Computed values

compound; space group; functional; remark; result; experiment
Bi2O2IBr; Pmn21; r2SCAN; -; "average high-frequency dielectric constant 6.285; long-wavelength index of refraction (isotropic average) 2.507"; -
LiSr3SbO6; R-3c; PBEsol; -; "average high-frequency dielectric constant 3.708; long-wavelength index of refraction (isotropic average) 1.926; linear birefringence (e-ray index minus o-ray index) -0.024"; -
rutile titanium dioxide; -; PBE; -; "average high-frequency dielectric constant 7.928; long-wavelength index of refraction (isotropic average) 2.816"; electronic permittivity = 7 (rutile), refractive index = 2.616 (rutile, at 589 nm, lower of two principal indices)
cubic boron phosphide; -; LDA; doubtful; "average high-frequency dielectric constant 9.164; long-wavelength index of refraction (isotropic average) 3.027"; electronic permittivity = 8.2 (zinc-blende), refractive index = 2.98 (single crystal, Brewster angle at 778 nm)